Simulation summary

crystal & symmetry & case & functional & remark & result & lab value \\
\hline
Cd$_3$Zn$_2$Se$_4$Te & Imm2 & - & DFT (r2SCAN) & - & lattice constant a 4.243 Å; lattice constant b 21.56 Å; lattice constant c 5.965 Å & - \\
SrRuGa & P4/nmm & - & DFT (PBEsol) & - & lowest optical phonon at the zone centre (negative if imaginary) 89.68 cm⁻¹ & - \\
SrMg$_2$PtIn & I4mm & - & r²SCAN+SOC & - & density of states within about 0.2 eV of the Fermi level 0.501 states/eV per atom & - \\
CaFAt & P4/nmm & freestanding sheet, 1 ML & HSE06+D3 & - & cleavage energy 0.17 J/m² & - \\
KP & P2$_1$2$_1$2$_1$ & - & hybrid DFT (HSE06) & - & calculated band gap 1.79 eV & - \\
MnFeS2 & P-4m2 & sheet, 4 layers & rVV10 & doubtful & cleavage energy 0.46 J/m² & - \\
monoclinic wolframite ScNbO$_4$ & - & - & SCAN+rVV10 & - & calculated widest gap near the Fermi level 4.045 eV; calculated gap between filled and empty levels 4.045 eV & band gap 4.8 eV (monoclinic wolframite-type, powder, UV-vis diffuse reflectance) \\
Sc$_5$Pd$_4$Ge$_6$ & C2/m & Ne$_{\mathrm{i}}^{×}$ defect, vs. pure elements, 30 atoms/cell & MACE-MPA-0 (machine-learned potential) & - & defect formation energy 0.24 eV & - \\
Ti$_2$NbGe$_6$ & - & (001) slab, t$_{film}$ ≈ 14 Å, surface ∥ parent {0001}_hex, Zr replacing the outermost Ti & hybrid DFT (HSE06) & - & calculated band gap 0.00 eV & - \\
C14 NbCr$_2$ & - & (10$\bar{1}$0)-oriented surface, thickness t = 8.4 Å & DFT (r2SCAN) & - & calculated band gap 0.00 eV & - \\
MgNiIn5 & P4/mmm & neutral In vacancy (11-fold site), 28-atom cell & hybrid DFT (HSE06) & - & density of states within about 0.4 eV of the Fermi level 0.369 states/eV per atom & - \\
Cu2HgSnTe4 & I-42m & V substituting for Cu, 1 in 8 & hybrid DFT (HSE06) & doubtful: the moment doesn't fit the electron count, so bands are partly filled on this k-mesh & calculated gap between filled and empty levels 0.000 eV; net spin moment of the cell 3 μB; largest spin moment on one atom 2.591 μB & - \\
InGaAl3P5 & Imm2 & - & hybrid DFT (HSE06) & - & lattice constant a 3.928 Å; lattice constant b 3.928 Å; lattice constant c 27.80 Å; density 3.255 g/cm³; mean distance to the nearest neighbour 2.390 Å; shortest distance between two atoms 2.370 Å & - \\
LaZrGe & I4/mmm & Va$_{\mathrm{La}}^{×}$ defect, calculated in a cell of 30 atoms & r²SCAN+SOC & - & density of states within about 0.4 eV of the Fermi level 1.068 states/eV per atom & - \\
BaN$_6$ & P2$_1$/m & (010)-oriented surface, thickness t = 6.5 Å & DFT (PBEsol) & - & ionization potential 5.20 eV & - \\
TiNb$_2$Mo & F$\bar{4}$3m & (110)-oriented surface, thickness t = 9.1 Å & PET-OMat-S (machine-learned potential) & - & surface energy 1.92 J/m² & - \\